DFT results

[optB88-vdW] LaYNb₂O₈ [C2] (remark: doubtful: it includes the strain energy of another functional's geometry): heat of formation = -3.51 eV atom⁻¹
[PET-OMAD-S (machine-learned potential)] Al₃B₃N₄P₂ [Amm2] (remark: doubtful: it includes the strain energy of another functional's geometry): heat of formation = -0.27 eV atom⁻¹
[DFT (LDA)] cotunnite-type SnCl2 [Pnma]: electron effective mass = 0.80 m0
[DFT (r2SCAN)] TaVO₅ [P2₁/m], -1% uniaxial strain along [100] (remark: doubtful: the cell's symmetry or starting geometry may have kept it from a lower structure): computed band-gap energy = 1.81 eV
[DFT-PBE] InGaAlP3 [P3m1] (remark: doubtful): static εr = 12.7
[DFT-PBEsol] orthorhombic MgSiO₃ perovskite, -0.75% uniaxial strain along [100]: hole effective mass (harmonic mean over directions) = 1.408 m0, strain energy per atom = 0.706 meV per atom, uniaxial stress σ (positive in tension) = -3.433 GPa
[MACE-MPA-0+D3(BJ) (machine-learned potential)] ordered InP₀.₄As₀.₆ [R3m]: cell volume per atom = 27.6 Å³/atom
[DFT-PBEsol] Cu₃In₂ScO₆ [P3̄m1] (remark: doubtful): hole effective mass (harmonic mean over directions) = 4.180 m0
[vdW-DF-cx] BiSbTe3, sheet, +1% biaxial strain in its plane: computed band-gap energy = 0.78 eV
[PW91] RbAuSe [Cmcm], +2.4% biaxial strain in the (100) plane: cell volume per atom = 36.9 Å³/atom; vs expt.: unstrained RbAuSe (Cmcm): volume 31.76 Å³/atom (diffraction)
[DFT (r2SCAN)] Mg2ZnO3 [P-3m1]: computed band-gap energy = 2.83 eV
[DFT-PBEsol] MgYGaO₄ [I4mm]: hole effective mass (harmonic mean over directions) = 1.488 m0
[PBE+D3(BJ)] LuGa2AlO6 [Cm], +3% biaxial strain in the (001) plane: strain energy per atom = 18.05 meV per atom, avg. in-plane stress (+ = tension) = 7.845 GPa
[RPBE] KTlAl₂H₈ [Cmmm] (remark: doubtful): cell volume per atom = 12.9 Å³/atom
[DFT (r2SCAN)] YIn2GaN4 [Cm] (remark: doubtful: it includes the strain energy of another functional's geometry): heat of formation = -0.59 eV atom⁻¹
[DFT-PBEsol] MgTiInC [P-6m2]: density of states within about 0.2 eV of the Fermi energy = 0.313 states/eV per atom
[DFT-PBEsol] Nb₆CoCu [Pm3̄]: cell volume per atom = 16.0 Å³/atom
[DFT-PBEsol] ordered In₀.₅Ga₀.₅N [P4̄m2], +1% biaxial strain in the (001) plane: minimum optical phonon frequency ω_min at the Γ point (imaginary modes negative) = 147.7 cm⁻¹
[DFT (LDA)] ordered Mg₀.₂₅Zn₀.₇₅O [C2/m]: lattice parameter a = 9.840 Å, unit-cell edge length b = 2.975 Å, lattice constant c = 5.142 Å, density = 6.374 g/cm^3, average nearest-neighbor distance = 2.089 Å, conventional-cell β = 100.0 deg
[DFT-PBE] YHf₂Ta [Pmm2], on the lattice of YHf2V: average nearest-neighbor distance = 3.044 Å, average of the 12 shortest interatomic distances from the Ta site = 3.149 Å
[DFT (r2SCAN)] Mg2Fe2OF6 [Fd-3m]: largest on-site spin moment = 3.710 μB
[SevenNet-0 (machine-learned potential)] Ti₄Co₃Ni₅Sn₄ [P4̄3m]: cell volume per atom = 14.2 Å³/atom
[PET-OMat-S (machine-learned potential)] Mn₅Ge₃ [P6₃/mcm]: heat of formation = -0.13 eV atom⁻¹
[DFT (r2SCAN)] Ba2PdNiF9 [P21]: largest on-site spin moment = 1.740 μB